{"formula": "zinc-blende cadmium(II) sulfide", "case": "+4.5% biaxial strain parallel to (001)", "xc": "HSE06@PBE", "calculated band gap [eV]": 1.8, "experimental value": "unstrained CdS (sphalerite, F-43m): band gap 2.4 eV"}
{"formula": "CuAl5", "sg": "P2/m", "xc": "DFT-PBE", "volume [Å³/atom]": 16}
{"formula": "antiperovskite La3AlN", "sg": "Pm-3m", "xc": "DFT-PBEsol", "volume [Å³/atom]": 25}
{"formula": "ZrTaCu2", "sg": "P-6m2", "xc": "PET-OMAD-S (machine-learned potential)", "lowest optical phonon at the zone centre (negative if imaginary) [cm⁻¹]": 56.30}
{"formula": "L21 TiAu2In", "xc": "PET-OMAD-S (machine-learned potential)", "lowest optical phonon at the zone centre (negative if imaginary) [cm⁻¹]": 82.64}
{"formula": "Pt6ZnSn", "sg": "Fm-3m", "xc": "DFT-PBEsol", "longitudinal speed of sound in a polycrystal [km/s]": 4.330, "transverse speed of sound in a polycrystal [km/s]": 2.080, "elastic Debye temperature [K]": 280.3}
{"formula": "YScGaN3", "sg": "P3m1", "case": "-2.25% biaxial strain parallel to (0001)", "xc": "rVV10", "hole mass (harmonic mean over directions) [m_e]": 0.569}
{"formula": "lime (calcia)", "xc": "HSE06@PBE", "calculated smallest direct gap [eV]": 6.019, "experimental value": "smallest direct gap 6.88 eV (NaCl type, single crystal, 2 K, direct gap at X point)"}
{"formula": "Ni2AgIn", "sg": "Fm-3m", "xc": "PET-OMat-S (machine-learned potential)", "elastic constant C11 [GPa]": 121.9, "elastic constant C12 [GPa]": 133.0, "elastic constant C44 [GPa]": 80.34}
{"formula": "infinite-layer CaCuO2", "xc": "DFT-PBEsol", "resistivity times mean free path, ρλ (in the basal plane) [10⁻¹⁶ Ω m²]": 12.27, "resistivity times mean free path, ρλ (along c) [10⁻¹⁶ Ω m²]": 851.2}
{"formula": "AlBN2", "sg": "R3m", "case": "+1.5% biaxial strain parallel to (0001)", "xc": "DFT (LDA)", "hole mass (harmonic mean over directions) [m_e]": 0.845, "energy relative to the unstrained cell [meV/atom]": 6.580, "mean in-plane stress, positive in tension [GPa]": 8.785}
{"formula": "2H-aluminum nitride", "case": "at 6 gigapascals", "xc": "MACE-MPA-0+D3(BJ) (machine-learned potential)", "volume [Å³/atom]": 10, "experimental value": "AlN (P63mc) at ambient pressure: volume 10.43 Å³/atom (diffraction)"}